We ran r2SCAN meta-GGA on Ca2CoRh4B4 (Fmmm) and found that its bulk modulus is 168 GPa. We ran r2SCAN+U on CaNiSi2O6 (C2/c) and found that its bulk modulus is 125 GPa. Experiment gives it a bulk modulus of 124 GPa (single crystal, single-crystal X-ray P-V data to 7.76 GPa). When Cr2InC (P63/mmc) is calculated with r2SCAN meta-GGA, the bulk modulus is 122 GPa. When LiSbF6 (R-3) is calculated with r2SCAN meta-GGA, the bulk modulus is 19 GPa. We ran r2SCAN meta-GGA on BaY2Te4 (Pnma) and found that its bulk modulus is 42 GPa. When 2H delafossite CuCoO2 is calculated with r2SCAN+U, the bulk modulus is 201 GPa. When SbAsTe3 (C2/m) is calculated with r2SCAN+rVV10, the bulk modulus is 26 GPa. We ran r2SCAN meta-GGA on Mn2Ni3Ga (C2/m) and found that its bulk modulus is 162 GPa. We ran r2SCAN meta-GGA on CaSiO3 (R-3) and found that its bulk modulus is 72 GPa. As measured, CaSiO3 (cubic perovskite, Pm-3m) has a bulk modulus of 236 GPa (300 K, isothermal, third-order Birch-Murnaghan fit, P-V equation of state). We ran r2SCAN meta-GGA on Pa2AlC2 (P4/nmm) and found that its bulk modulus is 161 GPa. We ran r2SCAN meta-GGA on CsNiO2 (C2/c) and found that its bulk modulus is 31 GPa. When MnFe3Al8 (P4/mmm) is calculated with r2SCAN meta-GGA, the bulk modulus is 148 GPa. We ran r2SCAN meta-GGA on Nb3CrFe2C (Fd-3m) and found that its bulk modulus is 196 GPa. When Ba2ReO3N (Immm) is calculated with r2SCAN meta-GGA, the bulk modulus is 136 GPa. When Zn2AsN3 (Imm2) is calculated with r2SCAN meta-GGA, the bulk modulus is 167 GPa. When Fe6WO12 (R-3) is calculated with r2SCAN meta-GGA, the bulk modulus is 161 GPa. When TbPtIn (P-62m) is calculated with r2SCAN meta-GGA, the bulk modulus is 111 GPa. We ran r2SCAN+rVV10 on CdSnGe2Te4 (P4/mmm) and found that its bulk modulus is 54 GPa. We ran r2SCAN meta-GGA on Mn2RhPd2 (Cmmm) and found that its bulk modulus is 155 GPa. We ran r2SCAN+U on LiCuO2 (R-3m) and found that its bulk modulus is 135 GPa. When SrCr2O4 (Pmmn) is calculated with r2SCAN meta-GGA, the bulk modulus is 134 GPa. When Ti4Fe3Zn5 (P-6m2) is calculated with r2SCAN meta-GGA, the bulk modulus is 125 GPa. When hexagonal FeGe (P6/mmm) is calculated with r2SCAN meta-GGA, the bulk modulus is 116 GPa. When FeGe (P6/mmm) is measured, the bulk modulus is 135 GPa (hexagonal kagome parent cell, single crystal, high-pressure single-crystal XRD). When Li3Mg2Ni2RuO8 (Fmm2) is calculated with r2SCAN+U, the bulk modulus is 145 GPa. We ran r2SCAN meta-GGA on MgMo2O7 (Pa-3) and found that its bulk modulus is 30 GPa. We ran r2SCAN+rVV10 on HfTa2Se4 (Pnnm) and found that its bulk modulus is 115 GPa. When CaB2C2 (P4/mbm) is calculated with r2SCAN+rVV10, the bulk modulus is 144 GPa. We ran r2SCAN meta-GGA on Cu2AuSn (Pmmn) and found that its bulk modulus is 114 GPa. We ran r2SCAN meta-GGA on NiPd5In2 (P4/nmm) and found that its bulk modulus is 162 GPa. We ran r2SCAN meta-GGA on LuCoC (P4/mmm) and found that its bulk modulus is 146 GPa. When BaCoZnAs2 (I-4m2) is calculated with DFT (PBEsol), the bulk modulus is 66 GPa. We ran DFT (PBEsol) on Be2B6O11 (P-1) and found that its bulk modulus is 250 GPa.